Ni1 Sr8 Y1 in Cmcm
functional: DFT-r2SCAN
density: 2.91 g/cm³
cohesive energy: 2.37 eV/atom
states at Fermi level: 0.64 per eV per atom

Na1 O6 Si1 V2 in Cc
functional: r2SCAN+U
magnetic moment: 0.30 μB per atom

As4 Ca3 in Fdd2
functional: DFT-r2SCAN
calculated band gap: 0.73 eV

Be1 F2 O5 P2 in I2_13
functional: DFT-r2SCAN
volume: 28.4 Å³ per atom

lithium indium diselenide in Ibam
functional: r2SCAN+rVV10
volume: 24.1 Å³ per atom

strontium metatantalate in P4/mmm
functional: DFT-r2SCAN
density: 7.35 g/cm³
energy above competing phases: 26 meV/atom
cohesive energy: 7.13 eV/atom

B1 Ge2 Ni5 in I4/mcm
functional: DFT-PBE
magnetic moment: 0.00 μB per atom

monoclinic NaSbS2 in C2/c
functional: DFT-HSE06
calculated band gap: 1.56 eV
experimental value: band gap 1.73 eV (monoclinic, powder, 300 K, UV-Vis diffuse reflectance)

Ce1 Li2 P2 in P-3m1
functional: DFT-r2SCAN
density: 3.61 g/cm³
energy above competing phases: 10 meV/atom
cohesive energy: 3.93 eV/atom
experimental value: density 3.45 g/cm³ (hexagonal, X-ray density, X-ray diffraction)

V3B2O8 in R3m
functional: DFT-PBE
volume: 8.4 Å³ per atom

Ti2Mn3Ga in C2/m
functional: DFT-r2SCAN
volume: 14.7 Å³ per atom

RbZnBr3 in Pm-3m
functional: DFT-r2SCAN
volume: 28.9 Å³ per atom